Computed values

Task: estimate the DFT-PBE result for GaAlPAs [R3m, No. 160].
Answer: volume 22.2 Å³/atom

Q: What does DFT-PBEsol give for VEuLaPO8 [I-4m2, No. 119]?
A: The volume is 13.8 Å³/atom.

Q: What does PET-OMat-S (machine-learned potential) give for MnIr [P4/mmm, No. 123]?
A: The volume is 13.3 Å³/atom.
In experiments on it, the volume is 13.53 Å³/atom (diffraction).

Task: estimate the DFT-PBEsol result for FeMgO2 [R-3m, No. 166].
Answer: volume 9.4 Å³/atom

Task: estimate the r2SCAN+D3(BJ) result for GaAl5As6 [Pmm2].
Answer: volume 22.6 Å³/atom

Q: What does SevenNet-0 (machine-learned potential) give for Zn2Mg2CdO5 [Cm, No. 8]?
A: The volume is 13.2 Å³/atom.

Task: estimate the MACE-MPA-0 (machine-learned potential) result for Co2FeWP2 [Pmn2_1, No. 31].
Answer: volume 11.4 Å³/atom

Task: estimate the SevenNet-0 (machine-learned potential) result for Si2CGe [Pmn2_1, No. 31].
Answer: volume 15.6 Å³/atom

Task: estimate the PET-MAD-S 1.6+D3(BJ) (machine-learned potential) result for antifluorite lithium sulfide [Fm-3m, No. 225].
Answer: volume 14.9 Å³/atom
As measured, it has a volume of 15.62 Å³/atom (diffraction).

Task: estimate the PBE+D3(BJ) result for NbTaCl8 [C2, No. 5].
Answer: volume 24.1 Å³/atom

Q: What does DFT-PBEsol give for rock-salt ScBi [Fm-3m]?
A: The volume is 26.2 Å³/atom.

Task: estimate the PET-OMAD-S (machine-learned potential) result for SiGe2N4 [P21/m].
Answer: volume 11.7 Å³/atom

Task: estimate the DFT-PBE result for Ga8LaNa [C2/m, No. 12].
Answer: volume 21.1 Å³/atom

Task: estimate the PET-OMat-S (machine-learned potential) result for MoPAs [Cmc2_1, No. 36].
Answer: volume 15.9 Å³/atom

Task: estimate the optB88-vdW result for Cs2SnPbI6 [P4/mmm].
Answer: volume 51.3 Å³/atom

Q: What does PET-MAD-S 1.6 (machine-learned potential) give for WTiGe2Si2 [C2, No. 5]?
A: The volume is 14.4 Å³/atom.

Task: estimate the DFT (LDA) result for ZnCdTeSe [R3m, No. 160].
Answer: volume 27.8 Å³/atom

Task: estimate the PET-MAD-S 1.6 (machine-learned potential) result for Al2ScP3 [P-6m2, No. 187].
Answer: volume 17.2 Å³/atom

Task: estimate the PET-OMat-S (machine-learned potential) result for NbTaHf2C4 [C2/m, No. 12].
Answer: volume 11.9 Å³/atom

Task: estimate the DFT-r2SCAN result for Pt3Rh5 [I4/mmm].
Answer: volume 14.3 Å³/atom

Task: estimate the DFT-PBE result for Nb2ZnCdO7 [C2, No. 5].
Answer: volume 14.9 Å³/atom

Q: What does MACE-MPA-0 (machine-learned potential) give for ReBa2NaO6 [Fm-3m, No. 225]?
A: The volume is 14.9 Å³/atom.
Measurements on it find a volume of 14.18 Å³/atom (diffraction).

Q: What does DFT-PBEsol give for tin dioxide [P3_121, No. 152]?
A: The volume is 16.5 Å³/atom.
Measurements on SnO2 (P42/mnm) find a volume of 11.91 Å³/atom (diffraction).

Task: estimate the DFT-PBEsol result for Cd3ZnSe4 [P-43m, No. 215].
Answer: volume 26.4 Å³/atom

Q: What does DFT-PBEsol give for FeMnTe2 [P-3m1, No. 164]?
A: The volume is 18.9 Å³/atom.

Task: estimate the PET-MAD-S 1.6 (machine-learned potential) result for CsBiRe2O8 [P-3m1].
Answer: volume 22.6 Å³/atom

Q: What does PET-OMat-S (machine-learned potential) give for W14TaMo [I-42m]?
A: The volume is 16.5 Å³/atom.

Task: estimate the DFT-PBE result for BiNaO2 [I4_1/amd, No. 141].
Answer: volume 15.3 Å³/atom
Experiment gives BiNaO2 (C2/c) a volume of 15.60 Å³/atom (diffraction).

Task: estimate the DFT-PBE result for zincblende cadmium telluride [F-43m, No. 216].
Answer: volume 36.3 Å³/atom
In experiments on it, the volume is 34.01 Å³/atom (diffraction).

Q: What does DFT-PBEsol give for NbTa2C3 [I4/mmm, No. 139]?
A: The volume is 11.0 Å³/atom.

Task: estimate the PET-OMat-S (machine-learned potential) result for Ga4RbCs3S8 [C2, No. 5].
Answer: volume 32.5 Å³/atom

Q: What does DFT-r2SCAN give for Au3Y3Se4S2 [R3]?
A: The volume is 26.3 Å³/atom.